Formula, Space group, System, expt., Method, Calculated band gap E_g [eV]
Sc3As2S, P6_3/mmc, -, -, WC, 0.00
Sb2O3, Pccn, "-2.25% uniaxial strain along [001], other dimensions held", "unstrained Sb2O3 (Pccn): band gap 3.32 eV (powder, UV-Vis diffuse reflectance)", revTPSS, 1.83
ordered SnS0.25Se0.75, C2/m, -1.6% uniaxial strain along [001], "unstrained SnS0.25Se0.75 (alloy, Pnma): band gap 0.94 eV (300 K)", optB86b-vdW, 0.00
WNi2Zn3, P4/mmm, -, -, HISS, 0.00
Y2FeCoGe4, P1, -, -, hybrid DFT (HSE06), 0.00
InSbP2O8, C2/m, -, -, WC, 2.49
Hg3AsCl3, Pm, -, -, DFT-PBEsol, 0.36
RuGa2Al6, P-62m, -, -, hybrid DFT (HSE06), 0.00